Crystal & Space group & Case & Method & Result & lab value \\
\hline
Sr3B2S6 & C2/c & at 600 K & r²SCAN & upper cut-off frequency enclosing 50% of the integrated spectral thermal conductivity κ(ω) 47 cm⁻¹; upper cut-off frequency enclosing 90% of the integrated spectral thermal conductivity κ(ω) 105 cm⁻¹ & - \\
monoclinic Ca$_2$AsPO$_7$ & #8 & electrons in the conduction band & r²SCAN with spin–orbit coupling & Seebeck coefficient α for a doping density of 1e+18/cm³ at 300 K -423 μV K⁻¹; Seebeck coefficient α for a doping density of 1e+19/cm³ at 300 K -231 μV K⁻¹; Seebeck coefficient α for a doping density of 1e+20/cm³ at 300 K -79 μV K⁻¹ & - \\
monoclinic Tl$_2$ZrS$_3$ & #11 & - & r²SCAN+rVV10 & average volume per atom 25.3 Å³ per atom & volume 25.30 Å³/atom (293 K, diffraction) \\
monoclinic C$_4$H$_4$BrCsN$_2$O$_3$ & #14 & - & r²SCAN+rVV10 & vibrational free energy F$_{vib}$ at T = 50 K 168 meV atom⁻¹; vibrational free energy F$_{vib}$ at T = 100 K 165 meV atom⁻¹; vibrational free energy F$_{vib}$ at T = 200 K 155 meV atom⁻¹; vibrational free energy F$_{vib}$ at T = 298 K 139 meV atom⁻¹; vibrational free energy F$_{vib}$ at T = 600 K 69 meV atom⁻¹; vibrational free energy F$_{vib}$ at T = 1000 K -65 meV atom⁻¹ & - \\